vdW-DF-cx gives Ir2 Nb1 O8 Ru1 in Cmm2 (-0.8% uniaxial strain along [001]) a net spin moment of 0.00 μB per atom.
DFT-PBE predicts that Ga2Al2GeO8 in C2/m (+2% uniaxial strain along [001]) has a theoretical E_gap of 2.90 eV.
Tersoff (force field) gives Ge1 Si2 in C2/m (-3% biaxial strain in the (001) plane) a lowest zone-center optical phonon frequency (negative if imaginary) of 152.8 cm^-1.
WC predicts that Ba1 Cu3 Ga4 in P4/mmm (+0.5% biaxial strain in the (001) plane) has an electronic density of states near the Fermi level (within about 0.2 eV) of 0.442 states/eV per atom.
PBE0@PBE gives a 2D form of ordered InTe₀.₅Se₀.₅ (remark: doubtful) a VBM depth below vacuum of 6.16 eV.
rev-vdW-DF2 predicts that HfPtS4 in P2/m (remark: doubtful) has a hole effective mass (harmonic mean over directions) of 0.581 m₀.
DFT-PBE predicts that BiGa2N3 in P3m1 (on the lattice of InGa2N3) has a mean distance to the closest neighbouring atom of 1.976 Å and a Bi-site bond length averaged over the 4 nearest neighbours of 2.278 Å.
DFT (r2SCAN) gives kyanite (Al₂SiO₅) (+3% uniaxial strain along [001], other dimensions held) a mean distance to the closest neighbouring atom of 1.730 Å, a d_min(Si–first shell) of 1.629 Å and a distance from Si to its farthest first-shell neighbor of 1.658 Å.
DFT (r2SCAN) predicts that Ba2TiSnO6 in P4/mmm (+2% biaxial strain in the (001) plane) has a cell parameter a of 4.156 Å, a c lattice constant of 8.013 Å, a mass density of 6.447 g cm⁻³, a mean distance to the closest neighbouring atom of 2.187 Å, a d_min(Ti–first shell) of 1.932 Å and a distance from Ti to its farthest first-shell neighbor of 2.078 Å.
DFT-PBE gives Na2NiTiO4 in P2/m (-0.75% biaxial strain in the (100) plane) a net spin moment of 0.25 μB per atom.
In the lab, unstrained SiO2 (P6222) shows a volume of 13.23 Å³/atom (diffraction). AM05 predicts that high quartz (SiO₂) (+1% uniaxial strain along [1-100]) has an average volume per atom of 14.0 Å3/atom.
revPBE predicts that B1 Ba1 F2 In1 O3 in P-62c has a heat of formation of -2.54 eV/atom.